First-principles data

Ti3O4 (space group Pnma) by r²SCAN+U -> magnetic moment 0.00 μB/atom
GaCl2F (space group #71) by r²SCAN+rVV10 -> E_form -1.88 eV/atom
Cs4Mg3Cl2F8 (space group #64) by r2SCAN meta-GGA -> volume 20.6 Å³ per atom
beryllium orthosilicate (Be2SiO4) (space group #31) by r²SCAN, at 300 K with vibrations -> phonon-corrected volume V at 300 K from the r2SCAN meta-GGA 8.86 Å³ per atom; vs observed: Be2SiO4 (R-3): volume 8.85 Å³/atom (diffraction)